With optB86b-vdW, we obtain for TaMoS2Te2 [P3m1] (remark: doubtful: it includes the strain energy of another functional's geometry) a formation energy of -0.65 eV/atom.
With DFT (LDA), we obtain for In3GaSe3S [P3m1] (+0.75% biaxial strain in the (0001) plane) (remark: doubtful: the gap is so narrow that the bands may be crossed or inverted) a theoretical minimum vertical band gap of 0.126 eV.
Calculations on wurtzite magnesium oxide [P63mc] with DFT-PBE yield a total (electronic + ionic) dielectric constant of 6.2. As measured, MgO (Fm-3m) has a static permittivity of 9.83 (low frequency).
Calculations on ZrAl2Sn [Pmm2] (uniaxially strained by -2% along [100]) with DFT-PBE yield a theoretical energy gap of 0.00 eV.
Calculations on Y2HfTiO7 [Cm] with DFT-PBE yield a shortest Ti–neighbor distance in the first coordination shell of 1.800 angstrom and a longest Ti bond length in the first coordination shell of 1.928 angstrom.
With DFT-r2SCAN, we obtain for TaVW2 [P2/m] a N(E) within ~0.2 eV of EF of 0.817 states/eV per atom.
Calculations on cubic perovskite strontium stannate (P = 8 GPa) with PBEsol0 yield a theoretical energy gap of 4.00 eV. Experimentally, SrSnO3 (orthorhombic perovskite, Pnma) at ambient pressure has a band gap of 4.27 eV (indirect).
With GFN1-xTB (tight binding), we obtain for Bi5SbTe6 [P3m1] (-0.75% biaxial strain in the (0001) plane) an elastic strain energy of 0.608 meV per atom and a direction-averaged in-plane stress σip (positive for tension) of -0.444 GPa.
With HSE06@PBE, we obtain for tin disulfide (SnS2) [Fd-3m] a theoretical energy gap of 2.02 eV. In experiments on SnS2 (2H polytype, hexagonal layered, P-3m1), the band gap is 2.25 eV (single crystal, 300 K, FTIR optical absorption).
With DFT-PBE, we obtain for InAlS3 [R3c] (under +1.5% shear between [11-20] and [0001]) an elastic strain energy of 0.429 meV per atom and a shear stress of 0.459 GPa.
With rev-vdW-DF2, we obtain for VSn2Se6 [P-3m1] (remark: doubtful: it includes the strain energy of another functional's geometry) a formation energy of -0.39 eV/atom.
Calculations on FeCuPdNi [Pmm2] with EAM (force field) yield a lowest zone-centre optic mode frequency (negative when imaginary) of 82.63 1/cm.